SnHg<sub>2</sub>SiP<sub>4</sub> [Aem2, orthorhombic] | PET-MAD-S 1.6+D3(BJ) (machine-learned potential) | Hill-averaged shear modulus G<sub>H</sub>: 33.06 GPa | VRH-averaged elastic modulus E: 85.92 GPa | frequency of the highest optical mode at Γ in the computed cell: 474.0 cm^-1 | energy difference ΔE with respect to the I-4 ordered configuration: 23.70 meV atom⁻¹ | Poisson's ratio (Hill): 0.299 | longitudinal wave velocity of the polycrystalline aggregate: 4.355 km/s
BiSb<sub>3</sub>Te<sub>6</sub> [C2/m, monoclinic], C2/m atomic arrangement with 47% mixed pairs | DFT (PBEsol) | theoretical density: 7.181 g/cm^3 | average nearest-neighbor distance: 3.089 Å
Ga<sub>4</sub>B<sub>3</sub>As<sub>7</sub> [R3m, rhombohedral], biaxial ε<sub>∥</sub> = -2%, (0001) plane | DFT (PBEsol) | E<sub>strain</sub>: 9.447 meV atom⁻¹ | avg. in-plane stress (+ = tension): -4.171 GPa
MnPt3Co2 [Pmm2] | DFT (PBEsol) | largest atomic spin magnetic moment: 3.076 Bohr magnetons
WNb<sub>5</sub>C<sub>3</sub>N<sub>3</sub> [P3m1, trigonal] | DFT (PBEsol) | cell volume per atom: 10.8 Å³/atom
Mn2Pt2Ni3 [Cmmm] | MACE-MPA-0 (machine-learned potential) | cell volume per atom: 13.1 Å³/atom
C<sub>4</sub>O<sub>2</sub>Se<sub>4</sub> [P2<sub>1</sub>/c, monoclinic] | HSE06+D3 | calculated direct band gap: 3.523 eV
K2PbBr6 [I4/m] | DFT (PBEsol) (remark: doubtful) | ⟨ε<sub>∞</sub>⟩: 5.551 | isotropically averaged refractive index n(λ → ∞): 2.356
AgYBaSe<sub>3</sub> [Cmcm, orthorhombic], biaxial ε<sub>∥</sub> = -2%, (001) plane | r2SCAN meta-GGA | distance from silver to the furthest atom in its first coordination sphere: 2.619 Å | ε<sub>zz</sub> (z normal to the (001) plane): 1.153 %
GeI<sub>4</sub> [I-42m, tetragonal], P = 6 GPa | M11 | calculated band gap E<sub>g</sub>: 5.36 eV
Zn<sub>4</sub>O<sub>3</sub>S [I-42m, tetragonal] | r2SCAN meta-GGA | formation energy from the elements: -1.41 eV/atom
Cu<sub>3</sub>WTi<sub>4</sub> [P4/mmm, tetragonal] | DFT (PBEsol) | magnetic moment per atom: 0.23 μ_B/atom
NbCu [P4/nmm] | SevenNet-l3i5 (machine-learned potential) | formation energy from the elements: 0.06 eV/atom
NiMg<sub>2</sub>SrF<sub>8</sub> [P2/m, monoclinic] | MACE-MPA-0 (machine-learned potential) | bulk modulus K: 79 GPa
Fe<sub>2</sub>Pb<sub>3</sub>O<sub>4</sub>Cl<sub>2</sub> [I4/mmm, tetragonal] | r2SCAN meta-GGA | theoretical density: 7.792 g/cm^3 | average nearest-neighbor distance: 2.370 Å | a: 4.031 Å | length of lattice vector c: 22.77 Å | avg. 1NN shell distance (Pb site): 2.642 Å
AlCuV [P4/nmm, tetragonal], biaxial ε<sub>∥</sub> = -0.5%, (100) plane | r2SCAN meta-GGA | length of lattice vector c: 8.393 Å | theoretical density: 5.947 g/cm^3 | average nearest-neighbor distance: 2.505 Å | shortest Al nearest-neighbour distance: 2.539 Å | distance from aluminum to the furthest atom in its first coordination sphere: 3.084 Å | ε<sub>zz</sub> (z normal to the (100) plane): 0.518 %
monoclinic WMgO<sub>4</sub>, ε = -1.5% along [010], all other strain components zero | TM (remark: doubtful) | reciprocal of the direction-averaged inverse hole effective mass: 3.479 mₑ
HgZnMg<sub>2</sub>SSe<sub>3</sub> [Pm, monoclinic] | DFT (PBEsol) | CBM effective mass: 0.10 mₑ
B1 PuSb, biaxial ε<sub>∥</sub> = +0.75%, (001) plane | mBEEF | cell volume per atom: 30.4 Å³/atom [experimental value: unstrained PuSb (Fm-3m): volume 30.15 Å³/atom (diffraction)]
GeSiCSn [I2<sub>1</sub>2<sub>1</sub>2<sub>1</sub>, orthorhombic], +1% uniaxial strain parallel to [010] | mBEEF | calculated direct band gap: 1.119 eV
Ti<sub>3</sub>ZrGe<sub>2</sub> [Fmm2, orthorhombic], +1.6% uniaxial strain parallel to [100] | DFT (PBEsol) | cell volume per atom: 16.8 Å³/atom
Cu<sub>4</sub>BaAs<sub>2</sub> [R-3m, rhombohedral], biaxial ε<sub>∥</sub> = -0.8%, (0001) plane | r2SCAN meta-GGA | ε<sub>zz</sub> (z normal to the (0001) plane): 0.500 %
GaAl3SbAs3 [P3m1], +1.2% biaxial strain in the (0001) plane | DFT (PBEsol) | E<sub>strain</sub>: 2.982 meV atom⁻¹ | avg. in-plane stress (+ = tension): 1.647 GPa
PbPd<sub>2</sub>Sc<sub>2</sub> [P4/mbm, tetragonal], biaxial ε<sub>∥</sub> = +1.5%, (110) plane | DFT (PBEsol) | cell volume per atom: 19.3 Å³/atom
Ga3Al2P4Sb [Imm2] | DFT (PBEsol) | cell volume per atom: 21.8 Å³/atom
Pb<sub>4</sub>AlLi<sub>3</sub>La<sub>2</sub> [P-4m2, tetragonal] | DFT (PBEsol) | cell volume per atom: 23.8 Å³/atom
PdAg<sub>2</sub>O<sub>2</sub> [Immm, orthorhombic], biaxial ε<sub>∥</sub> = +1%, (010) plane | DFT-LDA | E<sub>strain</sub>: 1.543 meV atom⁻¹ | avg. in-plane stress (+ = tension): 1.829 GPa
Na2BaSiSe4 [I-42m] | r2SCAN meta-GGA | reciprocal of the direction-averaged inverse hole effective mass: 1.036 mₑ
anatase TiO2 [I41/amd], -0.5% uniaxial strain along [100] | r2SCAN meta-GGA (remark: doubtful: two programs disagree under PBEsol) | R at 589 nm: 20.24 %
Al<sub>10</sub>Cu<sub>2</sub>MoW<sub>3</sub> [P4/mmm, tetragonal], +1% biaxial strain parallel to (001), zero out-of-plane strain | PET-OMat-S (machine-learned potential) | E<sub>strain</sub>: 3.552 meV atom⁻¹ | avg. in-plane stress (+ = tension): 3.750 GPa
corundum-type V2O3 [R-3c] | mTASK | magnetic moment per atom: 0.80 μ_B/atom
C<sub>4</sub>H<sub>3</sub>BrN<sub>2</sub> [P2<sub>1</sub>/c, monoclinic], P = 6 GPa | r²SCAN+D3(BJ) | a: 5.837 Å | cell parameter along the b axis: 11.55 Å | length of lattice vector c: 6.220 Å | theoretical density: 2.743 g/cm^3 | average nearest-neighbor distance: 1.238 Å | shortest N nearest-neighbour distance: 1.325 Å [experimental value: C4H3BrN2 (P21/c): a = 6.137 Å (single crystal, 193 K, single-crystal X-ray diffraction, on the paper's own axes)]